First-principles data

SevenNet-l3i5+D3(BJ) (machine-learned potential) predicts that YI3 in R-3 has a formation energy of -1.74 eV/atom. Measurements on YI3 (R-3) find a formation enthalpy of -618.2 kJ/mol (298 K).
r²SCAN predicts that the (100) surface of Sc3Al2N5 in C2/m (4.4 Å film) has an E_surf of 3.54 J/m2.
GGA-PBEsol gives orthorhombic In2PBr(100) in No. 31 (film thickness 8.3 Å) an electron affinity (EA) of 4.49 eV.
r²SCAN predicts that monoclinic MgBeO2 in No. 8 has an average electron effective mass of 0.43 m₀.
GGA-PBE predicts that the (111) surface of blue gold (AuIn2) (film thickness 15.1 Å) has a DOS near EF (about ±0.2 eV) of 0.404 states/eV per atom.
GGA-PBEsol predicts that substitutional Zr in tetragonal columbium in No. 139 (+1.5% biaxial strain in the (001) plane, 1/32 doping) (remark: doubtful) has a DOS near EF (about ±0.4 eV) of 1.366 states/eV per atom.
SCAN predicts that aluminium antimonide(110) (film thickness 6.6 Å) has an electron affinity (EA) of 4.90 eV. In the lab, it shows an electron affinity of 3.6 eV ((110) face, photoelectric threshold minus the band gap).
MS2 predicts that monoclinic HfZr2In3C6 in No. 6 has a DOS near EF (about ±0.4 eV) of 0.421 states/eV per atom.
MS2 gives zincblende aluminium nitride(110) (film thickness 7.7 Å) (remark: doubtful: it includes the strain energy of another functional's geometry) an E_surf of 2.51 J/m2.
GGA-PBE gives monoclinic BiSb3Se2Te4(010) in No. 8 (film thickness 6.3 Å) an electron affinity (EA) of 4.28 eV.
GGA-PBEsol gives orthorhombic TaWMo in No. 42 a cell length a of 3.177 Å, a b-axis length of 4.540 Å, a unit cell dimension c of 13.42 Å, a ρ of 15.81 g/cm3, an average nearest-neighbor distance of 2.714 Å and a shortest interatomic distance of 2.690 Å.
HSE gives monoclinic In4Ga6ScAlN12 in No. 8 a calculated band gap of 1.71 eV.
GGA-PBEsol predicts that a neutral Zn vacancy in zinc monoxide (36-atom supercell) has a mean outward relaxation of the nearest neighbours around the defect of 0.198 Å and a maximum displacement of a host atom from its unrelaxed position of 0.282 Å.
HSE06@PBE gives orthorhombic InGaN2(010) in No. 26 (film thickness 11.8 Å) an IP of 5.86 eV.
HSE03 gives monoclinic Bi2Sb2S3Se3 in No. 8 a calculated band gap of 0.60 eV.
PBE+D3(BJ) gives monoclinic GaAl2N2As(100) in No. 4 (film thickness 15.5 Å) (remark: doubtful: it includes the strain energy of another functional's geometry) an E_surf of 1.16 J/m2.
vdW-DF-cx predicts that hexagonal CoCu in No. 187 has a net spin moment of 0.81 Bohr magnetons per atom.
revPBE predicts that cubic CsRbNaScF6 in No. 216 has a mean atomic volume of 18.3 A^3/atom.
GGA-PBE predicts that a neutral La vacancy (next to 6 Sb) in La4BiSb3 in Pm-3m (32-atom cell, from the pure elements) has a formation enthalpy of 5.42 eV.
GGA-PBEsol predicts that monoclinic CdMg2ZnO4 in No. 6 has a direction-averaged optical dielectric constant of 4.057 and a polarization-averaged long-wavelength refractive index of 2.014.
revPBE gives NiCuSi in F-43m a mean atomic volume of 13.8 A^3/atom.
GGA-PBEsol gives a neutral Zr vacancy in AlB2-type zirconium boride (B-rich limit, 24-atom supercell) a formation enthalpy of 3.03 eV.
GGA-PBEsol gives a sheet of ScInSb4Se8Br2 an IP of 5.47 eV.
GGA-PBE predicts that cuprite dicopper oxide(111) (film thickness 5.0 Å) has a calculated Eg^dir of 0.806 eV. Experimentally, bulk Cu2O (Pn-3m) has a band gap of 2.17 eV (yellow series).
GGA-PBEsol predicts that rhombohedral CsRbH2(11-20) in No. 166 (film thickness 4.3 Å) has an E_surf of 0.20 J/m2.
GGA-PBEsol gives tetragonal Ga3AsSb2 in No. 119 a cell length a of 4.227 Å and a unit cell dimension c of 17.84 Å.
GGA-PBE gives monoclinic CoNiSi4(100) in No. 12 (film thickness 18.7 Å) an average nearest-neighbor distance of 2.303 Å, a slab thickness between the outermost nuclei of 16.91 Å and a shortest interatomic distance of 2.267 Å.
GGA-PBE gives monoclinic PdNiGe2 in No. 11 a DOS near EF (about ±0.2 eV) of 0.379 states/eV per atom.
DFT-LDA gives wurtzite magnesium telluride(10-10) (film thickness 4.0 Å) (remark: doubtful: it includes the strain energy of another functional's geometry) an E_surf of 0.34 J/m2.
HSE06@PBE predicts that the (001) surface of niningerite (magnesium monosulfide) (film thickness 12.9 Å) has an IP of 6.16 eV.
GGA-PBE gives monoclinic Al2In2BP5(010) in No. 8 (film thickness 5.8 Å) an E_surf of 0.70 J/m2.
PBE+D3(BJ) predicts that Zr substituting for Ti (site 2 of 2) in LiTi3S6 in P-3m1 (1 in 9) has a cell length a of 3.391 Å, a unit cell dimension c of 17.20 Å, an average nearest-neighbor distance at the 6-coordinate dopant site of 2.526 Å and a ΔV/V (per-atom volumes) of 1.944 %.